Experiment gives Tl (Im-3m) a volume of 29.25 Å³/atom (diffraction).
Task: estimate the PBE result for body-centered cubic thallium.
Answer: volume per atom 31.4 A^3/atom

Q: What does PBEsol give for Li₂SbBiO₆ (R3)?
A: The volume per atom is 11.9 A^3/atom.

As measured, SnO2 (P42/mnm) at ambient pressure has a volume of 11.97 Å³/atom (diffraction).
Q: What does rigid-ion Morse (force field) give for α-PbO2-type SnO2 (Pbcn) (at 6 GPa)?
A: The volume per atom is 11.5 A^3/atom.

Q: What does PET-MAD-S 1.6+D3(BJ) (machine-learned potential) give for IGZO (R3m)?
A: The volume per atom is 11.5 A^3/atom.

As measured, ZnAu (Pm-3m) has a volume of 15.58 Å³/atom (diffraction).
Task: estimate the PBEsol result for β′-ZnAu.
Answer: volume per atom 15.3 A^3/atom

Q: What does RPBE give for PbSnSeTe (P4/mmm) ((001)-plane biaxial strain: +3.6%)?
A: The volume per atom is 35.2 A^3/atom.

Task: estimate the r²SCAN+rVV10 result for the cesium sodium cobalt fluoride Cs₂NaCoF₆ (R3̄m) ((0001)-plane biaxial strain: -0.5%).
Answer: volume per atom 16.4 A^3/atom

Q: What does PBE give for Ga5AlP6 (P3m1)?
A: The volume per atom is 20.9 A^3/atom.

Task: estimate the PBE+U result for the barium vanadium oxide BaV₄O₈ (C2/m).
Answer: volume per atom 15.3 A^3/atom

Experimentally, Ta2O5 (Pmmm) has a volume of 12.73 Å³/atom (diffraction).
Task: estimate the PBE result for tantalum pentoxide (Pmmn).
Answer: volume per atom 14.2 A^3/atom

Task: estimate the PBE result for GeSiO₄ (Imm2) (under 7.5 GPa pressure).
Answer: volume per atom 15.8 A^3/atom

In the lab, BaPbO3 (C2/m) shows a volume of 15.47 Å³/atom (diffraction).
Q: What does PBE give for barium metaplumbate (P6₃/mmc)?
A: The volume per atom is 18.5 A^3/atom.

Q: What does r²SCAN+rVV10 give for CuSn2ZnO4 (P4mm) (at 2 GPa)?
A: The volume per atom is 13.5 A^3/atom.

Task: estimate the MACE-MPA-0 (machine-learned potential) result for Pd₃Rh₃SbBi₅ (Cm) ([010] axis strained uniaxially by +1.2%).
Answer: volume per atom 22.0 A^3/atom

Q: What does PBEsol give for the barium nickel selenide BaNiSe₂ (R3̄m) ((0001)-plane biaxial strain: +2%)?
A: The volume per atom is 23.9 A^3/atom.

Q: What does PBE give for SbAlPAs (P3m1)?
A: The volume per atom is 28.3 A^3/atom.

Task: estimate the PBEsol result for the barium rhodium tantalum oxide Ba₃RhTaO₇ (I4mm).
Answer: volume per atom 14.7 A^3/atom

Task: estimate the PBE+U result for GdPd₉Tl₂ intermetallic (R3̄m).
Answer: volume per atom 18.6 A^3/atom

Task: estimate the PBEsol result for Sn₅GeSi₄ (R3m) ((112̄0)-plane biaxial strain: +2%).
Answer: volume per atom 27.7 A^3/atom

Q: What does PBE give for CuSbOS (R3m) (under 8 GPa pressure)?
A: The volume per atom is 16.0 A^3/atom.

Measurements on SnTe (Fm-3m) find a volume of 31.55 Å³/atom (diffraction).
Task: estimate the vdW-DF-cx result for tin telluride (Pnma).
Answer: volume per atom 31.8 A^3/atom

Q: What does rev-vdW-DF2 give for the indium gallium nitride In₃GaN₄ (Pm)?
A: The volume per atom is 15.0 A^3/atom.

Q: What does PET-OMat-S (machine-learned potential) give for the zirconium titanium silicide ZrTiSi₄ (F222) ([100] axis strained uniaxially by -1.2%)?
A: The volume per atom is 15.4 A^3/atom.

Q: What does PET-OMAD-S (machine-learned potential) give for the scandium copper tin nitride Sc₂CuSnN₄ (P6̄m2)?
A: The volume per atom is 13.1 A^3/atom.